Task: estimate the PBE+D3 result for the (110) surface of Rb2Se3 in Cmc21 (6.2 Å film).
Answer: conduction band minimum below the vacuum level 2.20 eV

Task: estimate the DFT-PBEsol result for TiSn3O8 in R-3.
Answer: ρ_calc 6.856 g/cc, average distance from each atom to its closest neighbor 2.015 Å, unit-cell parameter a 7.106 Å, c-axis lattice parameter 8.839 Å, average distance d_avg from Sn to the 6 nearest atoms 2.090 Å and average distance d_avg from Ti to the 6 nearest atoms 1.987 Å

Task: estimate the DFT (LDA) result for As_Se (site 2 of 3) in monoclinic Cd4Se3Te in Cm, No. 8 (1 in 12) (remark: doubtful).
Answer: total magnetic moment per cell 0.462 μ_B and highest spin magnetic moment among all atomic sites 0.157 μ_B

Task: estimate the DFT-PBE result for the (001) surface of MoPt in Pmma (19.7 Å film).
Answer: D(E) averaged from about 0.2 eV below to about 0.2 eV above EF 0.797 states/eV per atom

Task: estimate the LDA (VWN) result for cubic Co6NiRuSi16 in Fm-3m, No. 225.
Answer: theoretical energy band gap 0.00 eV

Q: What does PBEsol+D3 give for V_Se^{×} in rhombohedral Al2TeSe in R3m, No. 160 (28-atom cell)?
A: The theoretical widest gap in the density of states around EF is 0.567 eV and the theoretical E_LUMO − E_HOMO is 0.567 eV.

Q: What does MEAM (force field) give for tetragonal MnFeNi2 in P4/mmm, No. 123 (remark: doubtful: it relaxed to a cell whose proportions differ from the given one's by over 8%)?
A: The wavenumber of the lowest-lying optical phonon at the Brillouin zone centre (negative if imaginary) is 99.21 1/cm.

Q: What does DFT-PBE give for the (100) facet of tetragonal InBi in P4/nmm, No. 129 (7.3 Å film) (remark: doubtful: it includes the strain energy of another functional's geometry)?
A: The specific surface energy is 0.33 J m⁻².

Q: What does rev-vdW-DF2 give for a sheet of orthorhombic CrAlO2Cl2 in Pmm2, No. 25 (2 layers) (remark: doubtful)?
A: The ionization potential (IP) is 5.95 eV.

Q: What does DFT (LDA) give for Ta_Sn in cubic Ba2SnTiO6 in Fm-3m, No. 225 (1 in 4) (remark: doubtful: it includes the strain energy of another functional's geometry)?
A: The ΔE_sub is -3.55 eV.

Q: What does PW91 give for cubic ZnCdMn4S8 in F-43m, No. 216?
A: The total magnetic moment per atom is 0.61 Bohr magnetons per atom.

Q: What does DFT (LDA) give for the (001) facet of C11b NbSi2 in I4/mmm, No. 139 (8.2 Å film)?
A: The average distance from each atom to its closest neighbor is 2.515 Å, the film thickness (nucleus to nucleus) is 6.257 Å and the shortest interatomic contact is 2.501 Å.

Task: estimate the DFT-PBE result for the (11-20) facet of rhombohedral Al5P4As in R3m, No. 160 (5.9 Å film).
Answer: conduction band minimum below the vacuum level 5.11 eV

Q: What does DFT-PBE give for the (11-20) facet of rhombohedral HfZrCN in R3m, No. 160 (9.7 Å film)?
A: The WF is 3.16 eV.

Q: What does PBE+D4 give for the (11-20) surface of InGaN2 in P3m1 (10.1 Å film)?
A: The conduction band minimum below the vacuum level is 4.58 eV.

Q: What does HSE06@PBE give for a sheet of rhombohedral In2TeSe in R3m, No. 160 (1 layer)?
A: The theoretical Eg^dir is 1.746 eV.

Q: What does DFT-PBEsol give for the (11-20) surface of Mg2Cd2HgS5 in R3m (6.1 Å film)?
A: The conduction band minimum below the vacuum level is 3.97 eV.

Task: estimate the DFT-PBEsol result for Pt substituting for Ag in KMo2AgC2 in P-6m2 (1 in 4).
Answer: D(E) averaged from about 0.4 eV below to about 0.4 eV above EF 0.665 states/eV per atom

Q: What does PET-OMAD-S (machine-learned potential) give for Ta5NbN3 in Cm?
A: The G_Hill is 122.5 GPa, the VRH-averaged elastic modulus E is 317.6 GPa, the highest Γ-point phonon frequency of the simulation cell is 609.0 1/cm, the mixing energy relative to Nb2N and Ta2N in the P-31m structure is -4.476 meV atom⁻¹, the Poisson's ratio (Voigt–Reuss–Hill average) is 0.297 and the polycrystalline longitudinal sound velocity is 5.385 km/s.

Q: What does DFT-PBEsol give for Al_Si (site 3 of 5) in monoclinic W3Mo2Si10 in C2/m, No. 12 (10% Al)?
A: The unit-cell parameter a is 8.529 Å, the b-axis length is 3.196 Å, the c-axis lattice parameter is 15.06 Å, the ⟨dNN⟩ (dopant site, 10-fold coordination) is 2.643 Å and the change in average atomic volume is 1.145 %.

Q: What does HSE06+D3(BJ) give for the (11-20) facet of rhombohedral Ga3Al2P5 in R3m, No. 160 (5.8 Å film)?
A: The conduction band minimum below the vacuum level is 4.84 eV.

Q: What does DFT (LDA) give for monoclinic MnPSe3 in C2/m, No. 12?
A: The D(E) averaged from about 0.2 eV below to about 0.2 eV above EF is 0.409 states/eV per atom, the electron spin polarization in an energy window around EF is 55.40 % and the highest spin magnetic moment among all atomic sites is 3.919 μ_B.
When MnPSe3 (R-3) is measured, the ordered moment is 3.6 μB (for Mn, 1.5 K, neutron powder diffraction).

Task: estimate the DFT-PBE result for the (010) facet of monoclinic SnGeSb2Te5 in Cm, No. 8 (12.4 Å film).
Answer: specific surface energy 0.12 J m⁻²

Task: estimate the DFT-PBE result for a (110) film of NiAl (about 12 Å thick, with Pt for the outermost Al).
Answer: D(E) averaged from about 0.2 eV below to about 0.2 eV above EF 0.613 states/eV per atom

Q: What does DFT (LDA) give for the (010) facet of C54 TiSi2 in Fddd, No. 70 (10.2 Å film)?
A: The D(E) averaged from about 0.2 eV below to about 0.2 eV above EF is 0.534 states/eV per atom.

Task: estimate the PBE+D3(BJ) result for rhombohedral InGaSe2 in R3m, No. 160.
Answer: electron effective mass 0.08 m_0

Q: What does DFT-PBEsol give for the (001) surface of MnP-type PtGe in Pnma (9.3 Å film)?
A: The WF is 4.71 eV.

Q: What does DFT-r2SCAN give for the (001) surface of PbF2 in P41212 (8.0 Å film)?
A: The ionization potential (IP) is 6.77 eV.

Q: What does SevenNet-0 (machine-learned potential) give for the (010) facet of monoclinic Na2ZnSnO4 in C2/m, No. 12 (4.7 Å film)?
A: The specific surface energy is 1.17 J m⁻².

Q: What does DFT-r2SCAN give for In2GeSiO7 in Cm?
A: The unit-cell parameter a is 6.657 Å, the b-axis length is 8.745 Å, the c-axis lattice parameter is 4.838 Å, the ρ_calc is 5.341 g/cc, the average distance from each atom to its closest neighbor is 1.757 Å and the average distance d_avg from Ge to the 4 nearest atoms is 1.746 Å.

Task: estimate the DFT-PBE result for rock-salt HfN in Fm-3m.
Answer: D(E) averaged from about 0.2 eV below to about 0.2 eV above EF 0.311 states/eV per atom and average band velocity magnitude at EF 10.71 10⁵ m/s

Q: What does DFT-PBE give for Al_Si (site 1 of 5) in trigonal SnSi5C6 in P3m1, No. 156 (1 in 15) (remark: doubtful)?
A: The total magnetic moment per cell is 0.072 μ_B and the highest spin magnetic moment among all atomic sites is 0.008 μ_B.